Simulation summary

Task: estimate the DFT-r2SCAN result for AlFe3Er2 in No. 166 (remark: 4f moments left out).
Answer: largest atomic magnetic moment 2.51 μB, saturation magnetic polarisation Js 0.00 T, absolute value of the spin polarization at EF 0.00 % and lowest energy among non-FM spin configurations, referenced to FM -84 meV per magnetic atom

Q: What does Boltzmann equation in r2SCAN+U, with V's mass set to 146 give for Ga2VO4 in Imma (temperature: 300, mass of: V, mass: 146.0) (remark: without scattering by electrons or spins)?
A: The b-axis lattice thermal conductivity κl at room temperature from Boltzmann transport theory in r2SCAN+U, with one element assigned a different mass is 24.01 W m-1 K-1 and the c-axis lattice thermal conductivity at room temperature from the Boltzmann transport equation in r2SCAN+U with the atomic mass of one element modified is 26.47 W m-1 K-1.

Task: estimate the DFT-r2SCAN result for the (111) surface plane of Bi2TeO6 in No. 64.
Answer: specific surface energy 0.94 J/m^2

Task: estimate the DFT-r2SCAN result for W2Ba5N7 in No. 2.
Answer: incompressibility 61 GPa

Task: estimate the Meep, on r2SCAN with the gap of HSE06 result for perovskite NdRhO3 in Pnma.
Answer: wire-grid PER at 193 nm 31.9 dB and wire-grid transmission for the passed polarisation at 193 nm 27 %

Q: What does DFT-r2SCAN give for chalcopyrite CuBSe2 in No. 122?
A: The volume is 16.9 A^3/atom.

Task: estimate the DFT-PBEsol result for Ti3Si in No. 86.
Answer: formation enthalpy -0.53 eV atom⁻¹

Task: estimate the DFT-r2SCAN result for In5Hg4Te in No. 12.
Answer: net magnetic moment μ 0.00 μ_B/atom

Q: What does DFT-r2SCAN give for Ni2InO4 in Fd-3m?
A: The volume is 10.9 A^3/atom.

Task: estimate the r2SCAN+rVV10 result for RhSbSe in No. 198.
Answer: shear modulus 77 GPa and elastic modulus (E) 193 GPa

Task: estimate the DFT-r2SCAN result for Ti2ZrO in No. 65.
Answer: r2SCAN square-wire resistivity ρ (w = 8 nm, T = 300 K, any SOC correction included) 31.8 micro-ohm cm, τ_Drude (300 K, r2SCAN, SOC-corrected where applicable) 13.2 fs, ρph(77 K) from Ziman's formula (r2SCAN, with any SOC correction) 2.59 micro-ohm cm, r²SCAN intraband plasma frequency with spin-orbit coupling correction, if any 3.64 eV, phonon-limited TCR at room temperature (r2SCAN, including any SOC correction) 0.403 % per K and r2SCAN electrical resistivity anisotropy ratio (max/min, including any SOC correction) 1.85

Task: estimate the DFT-r2SCAN result for scheelite-type barium tungsten oxide.
Answer: formation enthalpy -2.88 eV atom⁻¹
When it is measured, the formation enthalpy is -402 kcal/mol (298 K).

Q: What does TASK give for SiPN3 in No. 4?
A: The computed TASK lowest direct band gap minus fundamental band gap is 0.10 eV.

Task: estimate the r2SCAN+D4 result for the (11-20) surface plane of gamma-gallium monoselenide in No. 160.
Answer: specific surface energy 0.83 J/m^2

Q: What does r2SCAN with the coupling to phonons give for Cu4CaP2 in No. 136?
A: The Sommerfeld coefficient γ (r2SCAN, SOC-corrected where applicable) is 3.09 mJ/(mol K²).

Task: estimate the r2SCAN+rVV10 result for the (311) surface of Ag4SnSe4 in Cmcm.
Answer: specific surface energy 0.41 J/m^2

Task: estimate the derived from AMSET without the carriers' screening of phonons (r2SCAN's bands fitted to HSE06's, with spin-orbit coupling), and from the phonons' Boltzmann equation (r2SCAN) result for Al2Cu2SeS3 in No. 5.
Answer: peak n-type ZT at 900 K with the lattice thermal conductivity scaled from 300 K 0.512

Q: What does HSE06, intrinsic part, bands filled at 300 K give for ZnSiSb2 in I-42d?
A: The HSE06 SHC is 2 ħ/e S/cm and the SHC for spin along the spin-current direction (HSE06) is 0 ħ/e S/cm.

Task: estimate the DFT-r2SCAN result for Al3Ca2Ge in No. 166.
Answer: r2SCAN square-wire resistivity ρ (w = 8 nm, T = 300 K, any SOC correction included) 30.4 micro-ohm cm, τ_Drude (300 K, r2SCAN, SOC-corrected where applicable) 10.5 fs, ρph(77 K) from Ziman's formula (r2SCAN, with any SOC correction) 2.37 micro-ohm cm, r²SCAN intraband plasma frequency with spin-orbit coupling correction, if any 4.92 eV, phonon-limited TCR at room temperature (r2SCAN, including any SOC correction) 0.379 % per K and r2SCAN electrical resistivity anisotropy ratio (max/min, including any SOC correction) 1.21

Task: estimate the r2SCAN+rVV10 result for the (110) surface of ScNi4In in F-43m (no spin).
Answer: work function φ 4.23 eV

Q: What does Meep, on r2SCAN+rVV10 give for Ta2MgS4 in No. 164 (gap: own, wavelength: 365, period: 100, width: 30, height: 150)?
A: The wire-grid PER at 365 nm is 24.0 dB and the wire-grid transmission for the passed polarisation at 365 nm is 68 %.

Q: What does DFT-r2SCAN give for Ta2ZrB4 in No. 71?
A: The volume is 10.8 A^3/atom.

Task: estimate the Boltzmann equation in r2SCAN, with O's mass set to 128 result for FeNi2SbO6 in No. 146 (temperature: 300, mass of: O, mass: 128.0) (remark: without scattering by spins).
Answer: directionally averaged κL at room temperature from the r2SCAN phonon BTE with one element's mass altered 6.30 W m-1 K-1, r2SCAN Boltzmann-transport lattice thermal conductivity κl along the best-conducting direction at room temperature after mass substitution on one element 6.41 W m-1 K-1, smallest principal component of the lattice thermal conductivity tensor at room temperature from the Boltzmann transport equation with r²SCAN and a modified mass for one element 6.07 W m-1 K-1, κ_lat anisotropy ratio (max/min) at room temperature from the r2SCAN phonon BTE with mass substitution on a single element 1.05, orientationally averaged lattice thermal conductivity κl at room temperature with monoisotopic elements and mass substitution on one species (Peierls–Boltzmann equation, r2SCAN) 6.31 W m-1 K-1 and a-axis lattice thermal conductivity κ_lat at room temperature with mass substitution on one element (r2SCAN, phonon BTE) 6.41 W m-1 K-1

Task: estimate the r2SCANh result for monoclinic nickel tungsten oxide.
Answer: computed direct band gap 3.68 eV, computed band-gap energy (incl. SOC) 3.55 eV, D_calc 8.02 g/cm^3 and energy relative to competing phases -66 meV atom⁻¹
As measured, it has an optical gap of 3.0 eV (from a Tauc plot that assumes an indirect gap, at room temperature, by optical absorption, on a platelet of compacted powder). As measured, NiWO4 (P2/c) has a smallest direct gap of 3.0 eV (nanostructure, UV-Vis-NIR absorbance).